r²SCAN+U predicts that Li1 Ni1 O4 Sn1 [Imma, orthorhombic] has a formation energy of -1.67 eV atom⁻¹.

r²SCAN+rVV10 predicts that Ag1 Br4 Na1 [P$\bar{1}$, triclinic] has a formation energy of -0.70 eV atom⁻¹.

r2SCAN gives Ge1 Ru3 V4 [Im$\bar{3}$m, cubic] (spin polarisation off) a formation energy of -0.15 eV atom⁻¹.

When GaP (F-43m) is measured, the formation enthalpy is -103.2 kJ/mol (298 K, tin solution calorimetry). r2SCAN predicts that zincblende gallium phosphide [F$\bar{4}$3m, cubic] has a formation energy of -0.53 eV atom⁻¹.

PBE predicts that As1 Hf2 I2 [R$\bar{3}$m, rhombohedral] has a formation energy of -0.83 eV atom⁻¹.

In the lab, Mg3As2 (phase not stated) shows a formation enthalpy of -371.5 kJ/mol (298 K). r2SCAN gives beta-Mg3As2 [P-3m1] a formation energy of -0.76 eV atom⁻¹.

r2SCAN predicts that Ag1 F3 Rb1 [Pm$\bar{3}$m, cubic] has a formation energy of -2.07 eV atom⁻¹.

r²SCAN+U predicts that ordered BaHf$_{0.5}$Zr$_{0.5}$O$_{3}$ [Fm$\bar{3}$m, cubic] has a formation energy of -3.71 eV atom⁻¹.

r²SCANh gives As3 Li3 Mg1 Zn2 [Imm2, orthorhombic] a formation energy of -0.73 eV atom⁻¹.

r2SCAN predicts that Al8 Fe4 Sm1 [I4/mmm, tetragonal] has a formation energy of -0.37 eV atom⁻¹.

r2SCAN predicts that F3 Rh1 Tl1 [Pm$\bar{3}$m, cubic] has a formation energy of -1.62 eV atom⁻¹.

r2SCAN predicts that Cu3 Fe1 Mn1 S4 [I$\bar{4}$2m, tetragonal] has a formation energy of -0.53 eV atom⁻¹.

PBE gives B6 Li1 Ta1 W2 [P$\bar{1}$, triclinic] a formation energy of -0.46 eV atom⁻¹.

r²SCAN+rVV10 gives K1 S3 Ta1 [Cmcm, orthorhombic] a formation energy of -1.29 eV atom⁻¹.

r²SCAN+rVV10 gives ordered Ba$_{0.5}$Sr$_{0.5}$F$_{2}$ [P4mm, tetragonal] a formation energy of -4.18 eV atom⁻¹.

r²SCAN+rVV10 predicts that cesium tetrachlorogallate [I$\bar{4}$, tetragonal] has a formation energy of -1.85 eV atom⁻¹.